Computed values

1. Li₃Ag₂F₅ [#71], +1.6% biaxial (001) strain at constant perpendicular cell length: DFT (r2SCAN) computed minimum direct energy gap 1.767 eV
2. ScYAl₂O₆ [#123]: DFT (PBEsol) hole conductivity effective mass (directional harmonic mean) 0.682 m_0
3. hcp Co [#194], +0.8% (0001) biaxial strain: WC net magnetic moment μ 1.60 μB per atom; vs measured: unstrained Co (P63/mmc): saturation moment per atom 1.7 μB (0 K)
4. IrPtSi₂ [#11]: DFT (PBE) density of states within about 0.2 eV of the Fermi energy 0.129 states/eV per atom
5. CdTaO₃ [#221]: vdW-DF formation energy per atom -2.32 eV per atom
6. Pt [Fm-3m], at 1.5 GPa: EAM (force field) volume per atom 15.0 Å3/atom; vs measured: Pt (Fm-3m) at ambient pressure: volume 15.08 Å³/atom (diffraction)
7. Ga2AlP3 [P3m1], +2% uniaxial strain along [0001]: DFT (PBEsol) strain energy 3.747 meV atom⁻¹, longitudinal stress in uniaxial tension (+) or compression (−) 3.053 GPa
8. α-CsCl [#221], P = 1 GPa: DFT (PBEsol) computed minimum direct energy gap 5.144 eV; vs measured: CsCl (Pm-3m) at ambient pressure: band gap 8.1 eV
9. LuScAl₄O₈ [#12]: PET-OMat-S (machine-learned potential) lowest optical-branch frequency at the BZ center (negative for an imaginary mode) -206.2 cm-1
10. HfZrO₄ [#166]: AM05 computed bandgap 3.44 eV
11. GaS [#186]: r²SCAN+D3(BJ)-ATM volume per atom 21.7 Å3/atom; vs measured: GaS (P63/mmc): volume 21.57 Å³/atom (diffraction)
12. CdAl2O4 [I-4], at 4 GPa: DFT (r2SCAN) m_e* 0.38 m_0
13. Ba₄Hf₂ZrTiO₁₂ [#107], uniaxial strain ε = -1.5% along [100]: DFT (PBE) m_e* 0.74 m_0
14. CuAlS₂ [#122], with the lattice vectors of CuAlSe₂: DFT (PBE) computed minimum direct energy gap 0.742 eV; vs measured: unstrained CuAlS2 (chalcopyrite, I-42d): band gap 3.5 eV (direct)
15. rutile SnO2 [P42/mnm], +3% biaxial strain in the (001) plane, other dimensions held: rigid-ion Morse (force field) lowest optical-branch frequency at the BZ center (negative for an imaginary mode) 163.5 cm-1
16. FeCoPtNi [#47]: DFT (LDA) formation energy per atom -0.11 eV per atom
17. Bi₂Se₃, two-dimensional structure, biaxially strained in plane by +1%: DFT (PBE) computed minimum direct energy gap 1.199 eV
18. Cs3P [Fm-3m], at 2 GPa: PBE+D3(BJ) bulk elastic modulus 24 GPa
19. MoN [#194], +2% (0001) biaxial strain: DFT (PBE) volume per atom 10.4 Å3/atom; vs measured: unstrained MoN (P63mc): volume 10.01 Å³/atom (diffraction)
20. MnCoPt₃Ni₃ [#115]: SevenNet-l3i5 (machine-learned potential) bulk elastic modulus 212 GPa
21. B2 MgLi [Pm-3m]: DFT (r2SCAN) (remark: doubtful; without LO-TO splitting) highest phonon wavenumber at q = 0 (without LO–TO splitting) 379 cm-1
22. AlInO₃ [#161], +1.6% biaxial (0001) strain at constant perpendicular cell length: DFT (PBEsol) strain energy 7.824 meV atom⁻¹, ⟨σ_∥⟩ (tension positive) 7.884 GPa
23. Fe₆GeO₈ [#9]: PBE+U largest atomic spin magnetic moment 3.710 μ_B
24. Mg₂SnS₃ [#164]: PET-OMat-S (machine-learned potential) elastic constant C44 43.88 GPa, Poisson's ratio (Voigt–Reuss–Hill average) 0.245, longitudinal acoustic velocity (polycrystalline average) 5.703 km/s, polycrystalline transverse sound velocity 3.316 km/s, Debye temperature Θ_D from the average sound velocity 401.5 K